{"formula": "Ge6SiC", "sg": "R3m", "case": "+1% uniaxial strain along [0001]", "xc": "PBEsol", "volume [Å³ per atom]": 20}
{"formula": "NbRuSi", "sg": "I4mm, no. 107", "lab value": "NbRuSi (TiFeSi type, oI36, Ima2): band gap 0 eV (a metal, no gap)", "xc": "HISS", "calculated band gap [eV]": 0.0}
{"formula": "alpha-PbO2", "sg": "Pbcn, no. 60", "case": "+1% uniaxial strain along [100]", "lab value": "unstrained PbO2 (Pbcn): volume 13.49 Å³/atom (diffraction)", "xc": "vdW-DF3-opt2", "volume [Å³ per atom]": 14}
{"formula": "Mg3Zn2O5", "sg": "R-3m, no. 166", "xc": "LAK", "calculated band gap [eV]": 3.9}
{"formula": "FePtNi10", "sg": "C2/m, no. 12", "case": "-1.6% uniaxial strain along [010]", "xc": "EAM (force field)", "energy relative to the unstrained cell [meV/atom]": 0.944, "uniaxial stress, positive in tension [GPa]": -1.659}
{"formula": "MgSnBr6", "sg": "R-3, no. 148", "case": "-1.5% biaxial strain in the (0001) plane", "xc": "PBEsol", "remark": "doubtful", "mean electronic relative permittivity": 5.366, "long-wavelength refractive index (mean over directions)": 2.316}
{"formula": "Zr2Ir2BiSb", "sg": "P-4m2, no. 115", "xc": "r²SCAN", "remark": "without LO-TO splitting", "top optical phonon [cm⁻¹]": 226}
{"formula": "FePt2Ni2", "sg": "C2/m, no. 12", "xc": "r2SCAN+rVV10", "volume [Å³ per atom]": 13}